First-principles data

Compound  Symmetry  Case  Functional  Remark  Volume [Å³ per atom]  lab value
Ni3N2  #167  -  GGA-PBEsol  -  9.1  -
ZnSiO3 ilmenite  -  +1.2% uniaxial deformation along [0001]  rigid-ion Morse (force field)  -  9.1  unstrained ZnSiO3 (C2/c): volume 11.05 Å³/atom (diffraction)
dimorphite (As4S3)  Pnma  -1% biaxial strain in the (001) plane  r²SCAN+D3(BJ)  -  26.1  unstrained As4S3 (Pnma): volume 26.08 Å³/atom (diffraction)
ordered Cd0.4Hg0.4Zn0.2Se  #119  +2% uniaxial deformation along [001]  GGA-PBEsol  -  27.4  -
Pd8Mn  #139  -  MACE-MPA-0 (machine-learned potential)  -  15.4  -
ordered Bi2S0.5Se0.5Te2  #160  -2% uniaxial deformation along [11-20]  GFN1-xTB (tight binding)  -  27.9  -
SnGaSiN3  #9  -  r²SCAN  -  12.8  -
AsSb  #186  -  r²SCAN+rVV10  -  31.5  AsSb (R-3m): volume 25.35 Å³/atom (diffraction)
CoCu4Sn7  #35  -  r²SCAN  -  19.6  -
ordered Sn0.5Si0.5P  #122  -  r²SCAN  -  21.7  -
Fe3MnPtNi7  #47  -  HSE  -  12.1  -
Sc2Cu6Ge  C2/m  at 3 GPa  GGA-PBEsol  -  13.8  -
InB3N2P2  #25  (010) biaxial strain, ε = +3%  r²SCAN+rVV10  -  14.9  -
α-GeTe  R3m  -  OFR2  -  26.4  GeTe (Fm-3m): volume 26.81 Å³/atom (diffraction)
CoPtNi2Si4  #6  +2% uniaxial deformation along [100]  GFN1-xTB (tight binding)  doubtful: it relaxed to a cell whose proportions differ from the given one's by over 8%  14.0  -
Sr4Ga3Ge  #25  -  SevenNet-0 (machine-learned potential)  -  30.9  -